With r2SCAN, we obtain for Rh3Hf in Pm-3m, #221 (under an applied pressure of 12 GPa) a cell volume per atom of 14.3 A^3/atom. In experiments on Rh3Hf (Pm-3m) at ambient pressure, the volume is 14.96 Å³/atom (diffraction). With rSCAN, we obtain for KI (potassium iodide) in Pm-3m, #221 (+2.4% (110) biaxial strain, out-of-plane dimension fixed) a hole conductivity effective mass (directional harmonic mean) of 0.891 m_0. With PBEsol, we obtain for NbTaAsP in Imm2, #44 (ε_biax = +1.6% in the (001) plane) a density of states within about 0.2 eV of the Fermi energy of 0.185 states/eV per atom. Calculations on fluorite titanium dioxide with PET-MAD-S 1.6 (machine-learned potential) yield a cell volume per atom of 9.2 A^3/atom. Experimentally, TiO2 (P42/mnm) has a volume of 10.39 Å³/atom (300 K, diffraction).